Calculated properties

Q: What does r²SCAN+rVV10 give for TeSeO6 (R-3)?
A: The shear modulus G is 134 GPa and the elastic modulus is 304 GPa.

Q: What does r²SCAN+U give for V5SiO12 (P2/m)?
A: The shear modulus G is 139 GPa and the elastic modulus is 356 GPa.

Q: What does DFT (r2SCAN) give for B6P (R-3m)?
A: The shear modulus G is 203 GPa and the elastic modulus is 460 GPa.
When it is measured, the shear modulus is 205 GPa (polycrystal, derived from nanoindentation modulus and X-ray bulk modulus) and the Young's modulus is 454 GPa (polycrystal, nanoindentation).

Task: estimate the DFT (r2SCAN) result for Tb6CrSbTe (P-6).
Answer: shear modulus G 30 GPa and elastic modulus 76 GPa

Task: estimate the DFT (r2SCAN) result for MoLaN3 (Ama2).
Answer: shear modulus G 60 GPa and elastic modulus 154 GPa

Q: What does DFT (PBEsol) give for Os5Ba3O15 (P4/mbm)?
A: The shear modulus G is 83 GPa and the elastic modulus is 220 GPa.

Task: estimate the DFT (r2SCAN) result for MnSnO3 (R3c).
Answer: shear modulus G 80 GPa and elastic modulus 209 GPa

Task: estimate the DFT (r2SCAN) result for Ga2Mn2Li3Te7 (C2).
Answer: shear modulus G 8 GPa and elastic modulus 22 GPa

Task: estimate the r²SCAN+rVV10 result for Ge3Te2Se (P-3m1).
Answer: shear modulus G 49 GPa and elastic modulus 114 GPa

Task: estimate the r²SCAN+rVV10 result for TiTlF5 (Pnma).
Answer: shear modulus G 9 GPa and elastic modulus 24 GPa

Task: estimate the r²SCAN+rVV10 result for NbFe2C2 (P-1).
Answer: shear modulus G 81 GPa and elastic modulus 208 GPa

Task: estimate the DFT (r2SCAN) result for Fe17ZnMg6O31N (P1).
Answer: shear modulus G 81 GPa and elastic modulus 211 GPa

Q: What does DFT (r2SCAN) give for CuMn3C (Pm-3m)?
A: The shear modulus G is 78 GPa and the elastic modulus is 190 GPa.

Q: What does DFT (r2SCAN) give for CoLaSi2 (R-3m)?
A: The shear modulus G is 63 GPa and the elastic modulus is 161 GPa.

Q: What does DFT (r2SCAN) give for Ru2InO6 (P42/mnm)?
A: The shear modulus G is 89 GPa and the elastic modulus is 237 GPa.

Q: What does r²SCAN+U give for NiCaO2 (Pmmn)?
A: The shear modulus G is 68 GPa and the elastic modulus is 174 GPa.